DFT results

Compound & Symmetry & System & Theory & Remark & Result & measured \\
\hline
intermetallic HfAu₂Ga & P4/mmm & - & HSE06 & - & frequency of the lowest Γ-point optical mode (negative values denote imaginary frequencies) 41.08 cm-1 & - \\
TiWC & Cm & - & LAK & - & volume 12.8 Å³ per atom & - \\
ICl3 & P-1 & at 4 GPa & HSE06+D3 & - & volume 25.4 Å³ per atom & ICl3 (P-1) at ambient pressure: volume 30.47 Å³/atom (diffraction) \\
mercury tin sulfide (HgSnS₂) & R3̄m & - & HSE06 & - & mean density of states in a window of roughly ±0.2 eV centred on E_F 0.076 states/eV per atom & - \\
RbCaAs & P4/nmm & - & HSE06 & - & calculated direct band gap 2.193 eV & - \\
magnesium tin telluride (Mg₃Sn₂Te₅) & C2/m & - & PET-OMAD-S (machine-learned potential) & - & VRH shear modulus G 26.61 GPa; Young's modulus (Voigt–Reuss–Hill average) 66.75 GPa; polycrystalline Poisson's ratio ν (Hill average) 0.254; longitudinal wave velocity of the polycrystalline aggregate 3.778 km s⁻¹; shear sound speed (polycrystalline) 2.169 km s⁻¹; Debye temperature from elastic constants 236.7 K & - \\
intermetallic LaBi₂ & Pnma & - & r2SCAN & - & mean density of states in a window of roughly ±0.4 eV centred on E_F 0.483 states/eV per atom & - \\
ordered CsYMg₀.₅Zn₀.₅Se₃ & Amm2 & - & r2SCAN & - & mean nearest-neighbour (NN) distance of magnesium for a coordination number of 4 2.551 Å & - \\
ordered LaAgSb₀.₅P₀.₅ & P6̄m2 & - & PBEsol & - & volume 23.8 Å³ per atom & - \\
intermetallic ScMo₅ & C2/m & +1.5% biaxial strain in the (001) plane & SevenNet-0 (machine-learned potential) & - & frequency of the lowest Γ-point optical mode (negative values denote imaginary frequencies) 48.17 cm-1 & - \\
intermetallic Nb₅Ru & P4/mmm & - & PBEsol & - & bulk modulus B_0 208 GPa & - \\
PtGeTe & Pmn21 & - & optPBE-vdW & - & volume 22.6 Å³ per atom & - \\
AsS5F & P1 & - & BEEF-vdW & doubtful: it relaxed to a cell whose proportions differ from the given one's by over 8% & average electron effective mass 0.95 mₑ & - \\
indium gallium antimonide (InGa₅Sb₆) & Pmm2 & - & r2SCAN & doubtful: the gap is so narrow that the bands may be inverted & harmonic mean of the directional hole effective masses 0.049 mₑ & - \\
MgCa3O4 & Pmmm & - & MACE-MPA-0 (machine-learned potential) & - & formation energy per atom -2.96 eV per atom & - \\
MoSi2-type PdTi₂ & I4/mmm & -1.5% biaxial strain in the (100) plane & MS-B86bl & - & mean density of states in a window of roughly ±0.2 eV centred on E_F 0.589 states/eV per atom; Fermi-surface average of v_F 4.388 10⁵ m/s; strain energy 5.770 meV atom⁻¹; average in-plane stress (tensile positive) -3.544 GPa & - \\